First-principles data

cubic ordered BaZr0.5Ti0.5O3 (Fm-3m), initial structure: R3m
functional: PBEsol
E − E(Fm-3m): 0.00 meV/atom

face-centered cubic gold
functional: revPBE
single-crystal elastic constant C44: 24.81 GPa
Poisson's ratio from the Hill-averaged bulk and shear moduli: 0.433
v_L (polycrystal): 2.901 km/s
shear sound speed (polycrystalline): 0.996 km/s
Debye temperature from elastic constants: 127.4 K
experiment: C44 = 42 GPa (fcc), Poisson's ratio = 0.425 (300 K), longitudinal speed of sound = 3240 m/s, or 3.24 km/s (293 K, hard-drawn), transverse speed of sound = 1.2 km/s (approximate), Debye temperature = 170 K (fcc, 298 K)

trigonal ordered Sn0.5Ge0.5 (P-3m1)
functional: WC
B_0: 49 GPa

orthorhombic AuPb2Sn2 (Ccc2), +1% (001) biaxial strain
functional: r²SCAN
atomic volume: 27.6 A^3/atom

orthorhombic Hf2ZrSiO8 (Amm2), in the unit cell of Hf2ZrTiO8
functional: PBEsol
calculated E_g (direct): 3.394 eV

tetragonal In3PAs2 (I-4m2), -1.5% (001) biaxial strain
functional: HSE06
calculated band-gap energy: 0.81 eV
experiment: unstrained In3PAs2 (alloy, F-43m): band gap = 0.7 eV (0 K, transmission edge and photoluminescence)

MnPd2Cu (Fm-3m)
functional: MS2
remark: doubtful
average v_F: 7.244 10⁵ m/s

trigonal B2AlSb3 (P3m1)
functional: PBE
ρ: 5.230 g/cm^3
average nearest-neighbor distance ⟨d_NN⟩: 2.365 Å
unit-cell parameter a: 3.920 Å
cell parameter along the c axis: 19.75 Å
B-site bond length averaged over the 4 nearest neighbours: 2.353 Å